Computed values

With HSE06, we obtain for monoclinic TeSe2 (space group C2) a computed minimum direct band gap of 1.25 eV. Calculations on chalcopyrite CGSe with HSE06 yield a computed minimum direct band gap of 1.35 eV and a computed Eg^SOC of 1.29 eV. As measured, it has a band gap of 1.68 eV (chalcopyrite, 300 K) and a band gap of 1.7 eV (experimental value quoted from Samanta).